Simulation summary

r²SCAN run on BiBO3 [P21/c] finished: cell volume per atom = 13.1 Å³/atom; vs expt.: volume = 13.07 Å³/atom (diffraction)
r2SCAN+rVV10 run on Dy5Ni2In4 [Pbam, No. 55] finished: E_f = -0.64 eV per atom
r2SCAN, quasi-harmonic to first order run on Ba6Mg23 [Fm-3m, No. 225] finished: r2SCAN-calculated average linear thermal expansivity at room temperature = 20.9 ppm/K, r2SCAN Grüneisen parameter γ at room temperature = 1.20, r2SCAN thermal pressure coefficient at room temperature = 1.58 MPa/K
r2SCAN+U run on hexagonal FeInO3, (10-10) face finished: ionisation energy = 5.79 eV